According to r2SCAN+D3(BJ), XeC2O4F2 in P-1 (on the lattice of XeN2O4F2) has a computed band gap of 4.0 eV.
According to HISS, monoclinic Nb2NiSb in P21/m, no. 11 (on the lattice of Nb2NiAs) has a density of states within about 0.2 eV of the Fermi level of 0.406 states/eV per atom.
At the RPA@r2SCAN level, rhombohedral ZrTeBrI in R3m, no. 160 shows an energy of formation of -0.7 eV per atom.
At the v2-sregTM level, cubic MnGa4 in Im-3m, no. 229 (+4.5% shear strain between [110] and [001]) (remark: not the ground state) shows a density of states within about 0.2 eV of the Fermi level of 0.311 states/eV per atom, a spin polarisation near the Fermi level of 56.00 % and a largest spin moment on one atom of 0.887 μB. When unstrained MnGa4 (cubic PtHg4 type, Im-3m) is measured, the ordered moment is 0.8 μB (for Mn, 1.5 K, neutron powder diffraction).
According to DFT (PBEsol), FeCu3C6N6 in P-31m (remark: doubtful) has a density of 2.676 g/cm³, a lattice constant a of 6.397 Å and a lattice constant c of 7.047 Å.
According to DFT (r2SCAN), rhombohedral SrLa2NbO6 in R-3, no. 148 has an energy of formation of -3.3 eV per atom.
At the DFT (PBEsol) level, Hf2Pb2C in R-3m shows a bulk modulus of 67 GPa.
At the WC level, HfSi in Fm-3m (remark: doubtful: it includes the strain energy of another functional's geometry) shows an energy relative to the Pnma structure of 281.2 meV/atom.